At the SCAN level, A15 GaCr3 (#223) shows a ΔEf of 0.0 eV atom⁻¹. In experiments on it, the formation enthalpy is -47.2 kJ/mol (powder, 298 K, direct synthesis calorimetry).
According to r²SCAN0, 1T-chromium ditelluride (#164) has a unit-cell edge length a of 3.904 Å and a unit cell dimension c of 6.123 Å. In the lab, it shows a = 3.79, c = 6.1 Å (1T, quoted from earlier experiment).
According to r²SCAN+D3, lithium tetraborate (Li2B4O7) (#110) has a ΔEf of -2.6 eV atom⁻¹. Experiment gives Li2B4O7 (I41cd) a formation enthalpy of -3363.9 kJ/mol.
At the AM05 level, δ-aluminum oxyhydroxide (#31) shows a volume of 7 Å^3/atom. In experiments on AlO(OH) (Pmn21), the volume is 7.05 Å³/atom (diffraction).
At the RPBE level, ZnSnSb2 (I-42d) shows a ΔEf of -0.1 eV atom⁻¹.
According to BEEF-vdW, gupeiite (triiron silicide) has a Fe spin moment of 2.60 μ_B. In experiments on Fe3Si (Fm-3m), the ordered moment is 2.2 μB (DO3, for Fe, B site).
According to LDA, Ca2Mg5Si8O24H2 (#12) has a volume of 11 Å^3/atom. Experimentally, Ca2Mg5Si8O24H2 (C2/m) has a volume of 11.03 Å³/atom (diffraction).
According to r²SCAN+D3, spinel zinc cobaltite has a computed smallest direct band-gap energy Eg,dir of 1.66 eV. Experimentally, ZnCo2O4 (Fd-3m) has a band gap of 1.3 eV (film, x-ray photoemission and absorption with optical spectroscopy).